We ran DFT (LDA) on Cs2LiSbI6 (space group P4/mmm) and found that its theoretical density is 4.814 g cm⁻³, its mean nearest-neighbour (NN) spacing is 3.086 angstrom, its a-axis lattice constant is 5.817 angstrom, its length of lattice vector c is 11.78 angstrom and its average distance from the I site to its 2 nearest neighbors is 2.921 angstrom.
We ran PET-OMAD-S (machine-learned potential) on SnGe4SiN8 (space group C2/m) (-1.2% biaxial strain in the (010) plane) and found that its strain energy Es is 4.496 meV/atom and its avg. in-plane stress (+ = tension) is -6.230 GPa.
We ran DFT-PBEsol on ScBAlN3 (space group P3m1) and found that its softest optical mode frequency at q = 0 (negative if unstable) is -37.14 cm^-1 and its mean electronic dielectric constant ε∞ is 6.156.
When NbMoN2 (space group #194) is calculated with DFT-PBE, the a-axis lattice constant is 2.889 angstrom, the length of lattice vector c is 11.58 angstrom, the theoretical density is 8.603 g cm⁻³, the mean nearest-neighbour (NN) spacing is 2.182 angstrom, the shortest Mo–neighbor distance in the first coordination shell is 2.155 angstrom and the maximum distance from Mo to its first-shell neighbors is 2.155 angstrom.
We ran DFT (LDA) on InGa3TeSe3 (space group P3m1) (at 6 GPa) and found that its average volume per atom is 23 Å³ per atom.
When ordered Sn0.375Si0.625 (space group #156) is calculated with GFN1-xTB (tight binding), the softest optical mode frequency at q = 0 (negative if unstable) is 22.01 cm^-1.
We ran DFT-PBEsol on RhCu3 (space group Cmmm) (+1.5% biaxial strain in the (001) plane, other dimensions held) and found that its computed bandgap is 0.0 eV.
When Cd3MgZn2O6 (space group P31m) (+1% uniaxial strain along [11-20], other dimensions held) is calculated with DFT (r2SCAN), the mean nearest-neighbour (NN) spacing is 2.023 angstrom, the shortest O–neighbor distance in the first coordination shell is 1.944 angstrom and the maximum distance from O to its first-shell neighbors is 2.207 angstrom.
We ran PW91 on ordered GaP0.6As0.4 (space group #160) (ε_biax = -1.2% in the (0001) plane) and found that its average electron effective mass is 0.07 m_0.
We ran DFT-PBEsol on Mg2MoP2F (space group #187) and found that its E_form is -1.0 eV per atom.
When ordered In0.4Ga0.2Al0.4N (space group #160) is calculated with PET-OMAD-S+D3(BJ) (machine-learned potential), the Hill-averaged shear modulus GH is 76.22 GPa, the Hill-averaged Young's modulus is 198.8 GPa, the elastic stiffness coefficient c11 is 284.3 GPa, the elastic stiffness coefficient c12 is 110.7 GPa, the elastic stiffness coefficient c13 is 94.47 GPa and the elastic stiffness coefficient c33 is 356.1 GPa.
We ran DFT-PBEsol on WTiO4 (space group #65) and found that its density of electronic states g(E) within roughly 0.2 eV on either side of the Fermi level is 0.585 states/eV per atom.
When ordered Zr0.5Ti0.5O2 (space group #31) is calculated with rigid-ion Morse (force field), the average volume per atom is 19 Å³ per atom.
When NbTa5IrPt (space group Pmm2) (+2% biaxial strain in the (100) plane) is calculated with LAK, the density of electronic states g(E) within roughly 0.2 eV on either side of the Fermi level is 0.702 states/eV per atom.
When CuPt-ordered GaAlAs2 (space group R3m) is calculated with GW (G0W0 from PBEsol), the computed direct band gap is 1.701 eV.
We ran rSCAN on a 2D sheet of HfNbSe3Te and found that its density of electronic states g(E) within roughly 0.2 eV on either side of the Fermi level is 0.428 states/eV per atom.
When ordered SnHf0.5Ti0.5O3 (space group #25) is calculated with DFT-PBE (remark: doubtful), the average electron effective mass is 0.54 m_0.
When CsCl-type KCl is calculated with DFT-PBE, the computed bandgap is 4.9 eV. In experiments on KCl (Fm-3m), the band gap is 8.5 eV.
When H2HgSnO4 (space group Pmc21) is calculated with DFT (r2SCAN), the computed direct band gap is 0.661 eV.
When HfSi7C8 (space group #6) is calculated with PET-OMAD-S+D3(BJ) (machine-learned potential), the K0 is 205 GPa.
We ran PBE+D3(BJ) on PbSn9 (space group #5) (remark: doubtful: it includes the strain energy of another functional's geometry) and found that its E_form is 0.0 eV per atom.
We ran DFT (r2SCAN) on MoNbCN (space group #160) and found that its density of electronic states g(E) within roughly 0.2 eV on either side of the Fermi level is 0.371 states/eV per atom.
We ran DFT-PBEsol on Cs3Bi (space group #225) and found that its average volume per atom is 49 Å³ per atom.
When ordered In0.75Al0.25P (space group #156) is calculated with GFN1-xTB (tight binding), the average volume per atom is 25 Å³ per atom.
We ran DFT (r2SCAN) on InGaAlAs3 (space group #156) and found that its computed direct band gap is 0.603 eV.
When LaLuO3 (space group #164) (pressure: 6 GPa) is calculated with MACE-MPA-0+D3(BJ) (machine-learned potential), the average volume per atom is 14 Å³ per atom.
When InGaAlP3 (space group #8) (ε_biax = +1.6% in the (100) plane) is calculated with GFN1-xTB (tight binding), the strain energy Es is 4.861 meV/atom and the avg. in-plane stress (+ = tension) is 2.102 GPa.
We ran DFT (LDA) on LiNbO3 (space group #12) (-0.8% [010] uniaxial strain) (remark: doubtful) and found that its directional harmonic mean hole mass ⟨1/mh*⟩⁻¹ is 1.380 m_0.
When tetragonal BaTiO3 (space group P4mm) (-0.5% biaxial strain in the (001) plane) is calculated with rigid-ion Morse (force field) (remark: doubtful), the strain energy Es is 0.423 meV/atom and the avg. in-plane stress (+ = tension) is -1.070 GPa.
We ran DFT-PBEsol on Au3Sn (space group Fm-3m) and found that its density of electronic states g(E) within roughly 0.2 eV on either side of the Fermi level is 0.214 states/eV per atom, its mean Fermi velocity ⟨vF⟩ is 10.67 10⁵ m/s, its elastic stiffness coefficient c11 is 115.9 GPa, its elastic stiffness coefficient c12 is 128.1 GPa and its elastic stiffness coefficient c44 is 23.78 GPa.
We ran DFT-PBEsol on HfSiO4 (space group #187) (ε_biax = -2% in the (10-10) plane) (remark: without LO-TO splitting) and found that its top zone-centre optical mode is 1201 cm^-1. Measurements on unstrained HfSiO4 (I41/amd) find a highest zone-centre phonon of 1022 cm⁻¹ (powder, Raman spectroscopy).
When CoRu3Si8 (space group #166) is calculated with DFT (LDA), the density of electronic states g(E) within roughly 0.4 eV on either side of the Fermi level is 0.426 states/eV per atom.